DFT results

At the r2SCAN level, MnTi5Sb2 (I4/mcm, No. 140) shows an average volume per atom of 17.7 Å^3/atom.
At the r2SCAN+U level, neodymium manganite (Pnma, No. 62) shows an average volume per atom of 12.1 Å^3/atom. Experimentally, it has a volume of 11.90 Å³/atom (diffraction).